C15 NbCo₂, ε_[111] = +3%, uniaxial | r²SCAN | volume per atom 12.6 Å³ per atom; vs observed: unstrained NbCo2 (Fd-3m): volume 12.95 Å³/atom (diffraction)
PtAu₂Zn in I-4m2 | r2SCAN+rVV10 | volume per atom 15.8 Å³ per atom
ScRuNiGa in F-43m, in the unit cell of ScRuNiAl | r²SCAN | avg. NN distance rNN 2.637 angstrom | average of the 8 shortest interatomic distances from the Ga site 2.637 angstrom
ordered SrAgSi₀.₅Ge₀.₅ in P4mm | r²SCAN (remark: doubtful) | isotropically averaged Drude plasma energy 3.664 eV | ħω_p,ab 4.328 eV | mean ρ0 × λ over crystal directions 18.21 10⁻¹⁶ Ω m² | ρ0λ within the basal plane 13.11 10⁻¹⁶ Ω m² | ρ × λ parallel to the c axis 82.30 10⁻¹⁶ Ω m²
β-TaNO, (001) biaxial strain, ε = +1% | r²SCAN | calculated band-gap energy 2.31 eV; vs observed: unstrained TaNO (P21/c): band gap 2.5 eV (approximate value)
YPbO₂Cl in I4mm, in the unit cell of LaPbO₂Cl | HSE06 | calculated minimum direct band gap 4.136 eV
ordered BiSeBr₀.₇₅Cl₀.₂₅ in Cm | r2SCAN+D3(BJ) (remark: without LO-TO splitting) | highest Γ-point phonon frequency 198 cm⁻¹
V6RhGa in Pm-3 | PET-OMat-S (machine-learned potential) | volume per atom 13.7 Å³ per atom